Simulation summary

| Compound | Space group | Case | Functional | Remark | Result | experimental value |
|---|---|---|---|---|---|---|
| trigonal Mg3Bi2 | - | - | LDA | - | volume per atom 27.1 Å3/atom | - |
| berndtite (SnS2) | P-3m1 | biaxial ε∥ = +0.5%, (0001) plane | LDA | - | strain energy per atom 0.471 meV atom⁻¹; direction-averaged in-plane stress σip (positive for tension) 0.745 GPa | - |
| Al2ScInN4 | R-3m | - | PBEsol | - | static dielectric constant κ 29.0 | - |
| Hg2SeS | P-4m2 | - | PET-OMAD-S (machine-learned potential) | - | mixing enthalpy with respect to F-43m HgS and F-43m HgSe 4.548 meV atom⁻¹ | - |
| B1 PbSe | - | biaxial ε∥ = -0.5%, (111) plane | SCAN | - | strain energy per atom 0.382 meV atom⁻¹; direction-averaged in-plane stress σip (positive for tension) -0.389 GPa | - |
| CaMg2Sb2 | P-3m1 | - | HSE06@PBE | - | calculated direct band gap 1.986 eV | - |
| CuZnP | F-43m | - | PET-OMat-S (machine-learned potential) | - | lowest zone-center optical phonon frequency (negative if imaginary) 107.7 cm^-1 | - |
| KCaF3 fluoroperovskite | Pm-3m | - | PBEsol | - | volume per atom 17.2 Å3/atom | - |
| Pt2Ga3 | P-3m1 | - | PBEsol | - | bulk modulus B 153 GPa | - |
| wurtzite GeC | - | pressurized to 3 GPa | GFN1-xTB (tight binding) | - | hole eff. mass (directional harmonic avg.) 0.596 m₀ | - |
| LaRu2Si2 | I4/mmm | - | PBE | - | DOS within ~0.2 eV of EF 0.442 states/eV per atom | - |
| TaC | P-62m | fixed TaN cell | PBE | - | DOS within ~0.2 eV of EF 0.651 states/eV per atom | - |
| WVC2 | Pmm2 | - | PBEsol | without LO-TO splitting | highest optical phonon frequency at Γ 651 cm^-1 | - |
| NbSiC2 | P63mc | - | PBEsol | - | enthalpy of formation 0.13 eV/atom | - |
| CsCl-type MgPd | Pm-3m | biaxial ε∥ = +1%, (001) plane | PET-OMAD-S (machine-learned potential) | - | strain energy per atom -0.135 meV atom⁻¹; direction-averaged in-plane stress σip (positive for tension) -0.043 GPa | - |
| B2 NiGa | Pm-3m | - | PBEsol | - | electron-phonon mass enhancement parameter λ 0.493; average distance an electron travels between collisions at 300 K 8.559 nm | - |
| Ir2P | Fm-3m | - | SevenNet-0 (machine-learned potential) | - | volume per atom 14.6 Å3/atom | volume = 14.19 Å³/atom (diffraction) |
| InGaN2 | P3m1 | biaxial ε∥ = -1%, (0001) plane | GFN1-xTB (tight binding) | - | strain energy per atom 1.445 meV atom⁻¹; direction-averaged in-plane stress σip (positive for tension) -1.623 GPa | - |
| YAlN2 | P3m1 | biaxial ε∥ = +1.5%, (0001) plane | HSE06@PBE | - | calculated direct band gap 3.277 eV | - |
| PtCu3 | Pm-3m | - | PBE | - | DOS within ~0.2 eV of EF 0.426 states/eV per atom | - |
| MoWC2 | R-3m | - | optB88-vdW | - | DOS within ~0.2 eV of EF 0.587 states/eV per atom; average Fermi velocity 5.992 10⁵ m/s | - |
| B2 TaMo | - | - | PBEsol | - | DOS within ~0.2 eV of EF 0.580 states/eV per atom; average Fermi velocity 8.098 10⁵ m/s; ħω_p (directional average) 8.195 eV; ρ0λ averaged over transport directions 6.643 10⁻¹⁶ Ω m² | - |
| TaVW2 | P4/mmm | fixed TaNbW2 cell | PBEsol | - | mean nearest-neighbour distance 2.777 Å; ⟨d⟩ from the V site to its 8 NNs 2.777 Å | - |
| cubic ZnS | - | under uniaxial strain of +1% in the [111] direction | PBEsol | - | lowest zone-center optical phonon frequency (negative if imaginary) 275.9 cm^-1; average lattice thermal conductivity at 300 K 39.70 W/(m·K); in-plane (⊥ c) lattice thermal conductivity at 300 K 39.67 W/(m·K); lattice thermal conductivity κL along c at 300 K 39.76 W/(m·K); isotopically pure lattice thermal conductivity κ_pure at 300 K, averaged over x, y and z 45.37 W/(m·K) | unstrained ZnS (F-43m): thermal conductivity = 27 W/(m K) (m-ZnS grade); unstrained ZnS (zincblende, F-43m): thermal conductivity = 26.5 W/(m K) (273 K) |